olivine-type BeAl2O4: theory against experiment

### Static dielectric constant
| source | value | notes |
|---|---|---|
| lab | 8.93 | chrysoberyl |
| PBE0 | 8.85 | calculated |
| DFT-PBE | 9.58 | calculated |
| PBE+D3 | 9.13 | calculated |
| HSE06+D3 | 8.41 | calculated |
| r2SCAN+D4 | 8.66 | calculated |
| RPBE | 9.97 | calculated |
| DFT (LDA) | 8.76 | calculated |
| r2SCAN+rVV10 | 8.67 | calculated |
| r2SCAN+D3 | 8.61 | calculated |
| r2SCANh | 8.64 | calculated |
| HSEsol | 8.57 | calculated |
| DFT-HSE06 | 8.82 | calculated |
| DFT-PBEsol | 9.12 | calculated |
| DFT-r2SCAN | 8.79 | calculated |

### Thermal expansion at 300 K
| source | value | notes |
|---|---|---|
| lab | 6 10⁻⁶/K | chrysoberyl, principal axis 2 |
| lab | 6.5 10⁻⁶/K | single crystal |
| a learned potential, quasi-harmonic to first order, on a structure that the potential relaxed and DFT didn't | 5.3 10⁻⁶/K | calculated |
| r2SCAN, quasi-harmonic to first order | 5.7 10⁻⁶/K | calculated |
| DFT-r2SCAN | 5.8 10⁻⁶/K | calculated |

### Young's modulus
| source | value | notes |
|---|---|---|
| lab | 470 GPa | chrysoberyl, single crystal, approximate value |
| DFT-PBEsol | 371 GPa | calculated |
| DFT (LDA) | 395 GPa | calculated |
| r2SCAN+rVV10 | 403 GPa | calculated |
| r2SCAN+U | 398 GPa | calculated |
| BEEF-vdW | 361 GPa | calculated |
| DFT-r2SCAN | 398 GPa | calculated |
| DFT-PBE | 356 GPa | calculated |
| LAK | 403 GPa | calculated |
| BLYP | 344 GPa | calculated |
| SCAN | 404 GPa | calculated |
| r2SCAN0 | 423 GPa | calculated |
| revPBE | 343 GPa | calculated |
| PBE0 | 397 GPa | calculated |
| DFT-HSE06 | 397 GPa | calculated |

### Volume
| source | value | notes |
|---|---|---|
| lab | 8.16 Å³/atom | diffraction |
| lab | 8.12 Å³/atom | 298 K, diffraction |
| PBEsol, at 300 K with vibrations, on the crystal relaxed again in that | 8.29 Å³/atom | calculated |
| optB88-vdW | 8.31 Å³/atom | calculated |
| DFT-PBEsol | 8.18 Å³/atom | calculated |
| DFT-PBE | 8.373 Å³/atom | calculated |
| BEEF-vdW | 8.41 Å³/atom | calculated |
| DFT-HSE06 | 8.1 Å³/atom | calculated |
| r2SCAN, at 300 K with vibrations | 8.23 Å³/atom | calculated |
| DFT-r2SCAN | 8.13 Å³/atom | calculated |
| PET-OMATPES (a learned potential that was trained on r2SCAN), at its own relaxed structure and not DFT's | 8.11 Å³/atom | calculated |
| vdW-DF3-opt2 | 8.25 Å³/atom | calculated |
| rev-vdW-DF2 | 8.28 Å³/atom | calculated |
| PBE0 | 8.1 Å³/atom | calculated |
| DFT (LDA) | 7.95 Å³/atom | calculated |
| MACE-MPA-0 (machine-learned potential) | 8.386 Å³/atom | calculated |

### Longitudinal speed of sound
| source | value | notes |
|---|---|---|
| lab | 11.011 km/s | olivine, 298 K, Hill average from single-crystal constants, ultrasonic pulse |
| DFT-r2SCAN | 11.1 km/s | calculated |

### Debye temperature
| source | value | notes |
|---|---|---|
| lab | 1072.1 K | olivine, 298 K, from elastic constants, ultrasonic pulse |
| DFT-r2SCAN | 1088 K | calculated |